DFT results

WC gives rock-salt KCl in Fm-3m a calculated energy band gap of 5.1 eV. In experiments on KCl (Fm-3m), the band gap is 8.5 eV.

MACE-MPA-0 (machine-learned potential) predicts that Sb_Si (site 3 of 3) in Sn₂GeSi₃N₈ in Pm (substituted fraction x = 1/6) has a substitution energy of 4.0 eV.

HSE06 gives a (110) slab of Si (silicon) in Ia3̄ (H-terminated 14.1 Å slab) a calculated energy band gap of 0.4 eV. When bulk Si (Ia-3) is measured, the band gap is 0.03 eV (far-infrared transmission).

B3LYP predicts that Ga_Pb in PbSnSTe in R3m (doped with 25% gallium) (remark: doubtful) has a net spin magnetization integrated over the cell of 0.000 μB and a maximum site-projected spin moment of 0.000 μB.

PBE0 predicts that InAl₂P₂As in P3m1 has a calculated largest energy gap near the Fermi level of 2.761 eV and a calculated HOMO-LUMO energy gap ΔEHL of 2.761 eV.

LDA gives a wurtzite SiGe(112̄0) slab in P6₃mc (H-terminated 5.9 Å slab) (remark: doubtful: it includes the strain energy of another functional's geometry) an E_surf with the bulk solid and H₂ molecules as reference states of 0.101 J/m^2.

rSCAN predicts that Li₂CuSn in F4̄3m has an electronic density of states near the Fermi level (within about 0.4 eV) of 0.249 states/eV per atom.

PBEsol gives Si₃GeSn₂ in I4̄m2 a mean atomic volume of 25 Å³ per atom.

r2SCAN gives a rhombohedral cadmium titanate(101̄1) slab (slab thickness = 13.0 Å) a specific surface energy of 1.2 J/m^2.

r2SCAN+rVV10 predicts that a nanosheet of VCrP₂Se₈ in C2 (2-layer slab) has an electron affinity χ of 5.2 eV.

PBE gives a HfMoN₂(112̄0) slab in P6̄m2 (slab thickness = 8.9 Å) an average nearest-neighbor distance of 2.123 Å, a film thickness (nucleus to nucleus) of 7.596 Å and a shortest nearest-neighbor distance of 2.016 Å.

PET-OMat-S (machine-learned potential) gives a rock-salt potassium fluoride(110) slab (slab thickness = 20.6 Å) a specific surface energy of 0.4 J/m^2.

r2SCAN+D3(BJ) gives an InAlPSb(112̄0) slab in P3m1 (slab thickness = 4.3 Å) an electron affinity χ of 3.7 eV.

PBE predicts that Y_Zr (site 2 of 2) in HfZr₃O₈ in P4̄m2 (substituted fraction x = 1/12) has a maximum site-projected spin moment of 0.044 μB.

r2SCAN predicts that ScInO₃ in R3c has an E_form of -2.8 eV/atom.

LDA gives a nanosheet of Ta₂PdS₆ in C2/m (1L nanosheet) (remark: doubtful: the k-mesh, or the interpolation on it, may be too coarse) an electronic density of states near the Fermi level (within about 0.2 eV) of 0.153 states/eV per atom.